First-principles data

[PET-OMat-S (machine-learned potential)] LaAg3Si [I4mm]: atomic volume = 22 Å3/atom
[LDA] BaHgBiH [P4/nmm]: c33 = 72.49 GPa, c44 = 28.98 GPa, Hill-averaged Poisson ratio = 0.274, speed of sound (longitudinal, polycrystalline) = 2.961 km/s, transverse elastic wave velocity in the polycrystal = 1.652 km/s, θD from elastic constants = 191.1 K
[HSE06] B2 MnPd [Pm-3m], +2.4% biaxial strain in the (001) plane, other dimensions held (remark: not the ground state): wavenumber of the lowest-lying optical phonon at the Brillouin zone centre (negative if imaginary) = 172.8 cm^-1
[HSE06] Ni3Si [Fm-3m]: calculated band gap Eg = 0.0 eV; vs experiment: Ni3Si (Pm-3m): band gap 0 eV (metallic, no gap)
[PBEsol] SrMgNBr [R-3m] (remark: without LO-TO splitting): highest phonon wavenumber at q = 0 (without LO–TO splitting) = 499 cm^-1
[HSE12] NiGa2S4 [C2/m]: calculated band gap Eg = 2.2 eV; vs experiment: NiGa2S4 (trigonal layered, P-3m1): optical gap 1.5 eV (single crystal, reflectance with Kramers-Kronig analysis)
[BLYP] W2PtPd3 [Pmm2]: formation enthalpy = -0.1 eV atom⁻¹
[optB88-vdW] PtZn2Al [P4/mmm]: mean density of states in a window of roughly ±0.4 eV centred on EF = 0.256 states/eV per atom
[r²SCAN] Si2GeC [Cm]: mass per unit volume = 4.294 g/cm^3, mean nearest-neighbor separation = 1.967 angstrom, cell parameter a = 5.424 angstrom, lattice constant b = 4.564 angstrom, c-axis lattice parameter = 4.749 angstrom, conventional unit-cell parameter β = 112.1 deg
[r²SCAN] Al4NAs2Sb [I-4], on the lattice of Ga4NAs2Sb (remark: without LO-TO splitting): highest phonon wavenumber at q = 0 (without LO–TO splitting) = 543 cm^-1
[r²SCAN] MgAgAs [P4/nmm]: mass per unit volume = 6.045 g/cm^3, mean nearest-neighbor separation = 2.712 angstrom, cell parameter a = 4.055 angstrom, c-axis lattice parameter = 6.921 angstrom, mean bond length between the As site and its 9 nearest neighbours = 2.828 angstrom
[r2SCAN+SOC] CuTlO2 [R-3m]: calculated band gap Eg = 0.0 eV